DFT results

[BLYP] HfCoSi4 [Amm2], at 4 GPa: density of electronic states g(E) within roughly 0.2 eV on either side of the Fermi level = 0.501 states/eV per atom
[optB88-vdW] YGaN2 [R-3m]: average electron effective mass = 0.18 m₀
[DFT-LDA] Br3ClNa4 [Pm-3m], at 2 GPa: harmonic average of the effective mass of holes over crystal directions = 0.906 m₀
[MACE-MPA-0 (machine-learned potential)] tin monoselenide, freestanding sheet, under an in-plane biaxial strain of +1.5%: ΔE vs. the undeformed cell = 3.234 meV/atom, average in-plane stress (tensile positive) = 0.711 N/m
[DFT (PBE)] GaLuO3 [P63/mmc], -2.4% biaxial strain parallel to (11-20): mean in-plane normal stress in the tension-positive convention = -6.224 GPa
[DFT (PBEsol)] CoFe [Amm2], -2.4% biaxial strain parallel to (100): maximum distance from Co to its first-shell neighbors = 2.430 Å, lattice strain Δd/d0 of the (100) planes = 1.751 %
[r2SCAN meta-GGA] BInSb2 [P-4m2]: volume = 26 Å³/atom
[DFT (PBE)] Ba2CuCrF8 [Fmmm]: highest spin moment of any atom = 3.456 μB
[DFT-LDA] Al4SSe2Te [P3m1]: volume = 25 Å³/atom
[MACE-MPA-0 (machine-learned potential)] MoSiV [F-43m]: volume = 16 Å³/atom
[DFT (PBE)] AlAs3Ga3Sb [Cm]: theoretical density = 4.793 g/cm³, average nearest-neighbor distance = 2.508 Å, unit cell dimension a = 13.76 Å, lattice parameter b = 4.146 Å, cell parameter along the c axis = 7.186 Å, cell angle beta (conventional cell) = 99.99 deg
[DFT (PBEsol)] KLaNbO6Ru [F-43m], uniaxially strained by -3% along [111]: unit cell dimension a = 7.868 Å, theoretical density = 6.390 g/cm³, average nearest-neighbor distance = 2.114 Å, minimum distance from Nb to its nearest neighbors = 1.955 Å, maximum distance from Nb to its first-shell neighbors = 1.968 Å, average lateral strain = 1.133 %
[DFT (PBE)] NbReS2Se2 [P3m1] (remark: doubtful: it includes the strain energy of another functional's geometry): E_form = -0.6 eV atom⁻¹
[rev-vdW-DF2] MoSeTe3W [P-3m1]: E_form = -0.2 eV atom⁻¹
[MS2] zinc-blende HfC [F-43m], at 12 GPa: volume = 15 Å³/atom
[DFT (PBE)] GeNi8Si7 [Pm], uniaxially strained by +1.5% along [100] (remark: doubtful): cell parameter along the c axis = 11.35 Å
[SevenNet-0 (machine-learned potential)] tetragonal zircon BVO [I41/amd]: volume = 15 Å³/atom; vs measured: volume = 14.63 Å³/atom (diffraction)
[PET-OMat-S (machine-learned potential)] CrPtTi2 [Fm-3m]: volume = 15 Å³/atom
[GLLB-SC] tetragonal PbTiO3 [P4mm]: calculated bandgap = 3.1 eV
[r2SCAN meta-GGA] HfMo2Si8Ti [Pm], +0.8% biaxial strain parallel to (100): unit cell dimension a = 7.038 Å, lattice parameter b = 3.557 Å, cell parameter along the c axis = 7.340 Å, theoretical density = 5.987 g/cm³, average nearest-neighbor distance = 2.496 Å, minimum distance from Ti to its nearest neighbors = 2.581 Å
[DFT (PBEsol)] MgZn2-type Ru2Zr: density of electronic states g(E) within roughly 0.4 eV on either side of the Fermi level = 1.010 states/eV per atom
[DFT (PBEsol)] Al3InMg2O8 [Cm], -0.8% biaxial strain parallel to (100): maximum distance from Al to its first-shell neighbors = 2.033 Å, lattice strain Δd/d0 of the (100) planes = 0.626 %
[GFN1-xTB (tight binding)] HfN8Si5 [Pm]: lowest zone-center optical phonon frequency (negative if imaginary) = 51.51 1/cm
[DFT (PBE)] AuPd [R-3m], uniaxially strained by +1.2% along [1-100]: unit cell dimension a = 2.903 Å, cell parameter along the c axis = 13.93 Å, theoretical density = 15.00 g/cm³, average nearest-neighbor distance = 2.857 Å, minimum distance from Pd to its nearest neighbors = 2.857 Å, maximum distance from Pd to its first-shell neighbors = 2.903 Å
[MACE-MPA-0+D3(BJ) (machine-learned potential)] Ag3O9Sb2Ta [P-3m1] (remark: without LO-TO splitting): highest optical phonon frequency at Γ = 857 1/cm
[PBE+D3(BJ)] antimony sulfoiodide [Pnma], ε = +2.25% along [001], all other strain components zero: average nearest-neighbor distance = 2.714 Å, minimum distance from Sb to its nearest neighbors = 2.507 Å, maximum distance from Sb to its first-shell neighbors = 2.690 Å
[DFT (PBEsol)] Heusler MnNi2Sn [Fm-3m]: unit cell dimension a = 5.963 Å, theoretical density = 9.119 g/cm³, average nearest-neighbor distance = 2.582 Å, minimum distance from Mn to its nearest neighbors = 2.582 Å, maximum distance from Mn to its first-shell neighbors = 2.582 Å; vs measured: a = 6.045 Å (D0_3)
[PET-OMat-S (machine-learned potential)] Fe2IrNi [P4/mmm]: lowest zone-center optical phonon frequency (negative if imaginary) = 76.80 1/cm
[DFT (PBEsol)] CuSn4 [Ccce], uniaxially strained by -3% along [010]: unit cell dimension a = 6.367 Å, lattice parameter b = 11.47 Å, cell parameter along the c axis = 6.347 Å, theoretical density = 7.718 g/cm³, average nearest-neighbor distance = 2.743 Å, minimum distance from Sn to its nearest neighbors = 2.743 Å
[r2SCAN meta-GGA] bismuth triiodide, freestanding sheet: lowest zone-center optical phonon frequency (negative if imaginary) = 29.19 1/cm
[DFT-LDA] C5NTi6 [P-3m1], cell parameters taken from Zr6C5N: density of electronic states g(E) within roughly 0.4 eV on either side of the Fermi level = 0.253 states/eV per atom
[DFT (PBE)] HfSiTa [Pnma], cell parameters taken from HfMoSi: average nearest-neighbor distance = 2.600 Å, average Ta-site bond length (6 nearest neighbors) = 2.643 Å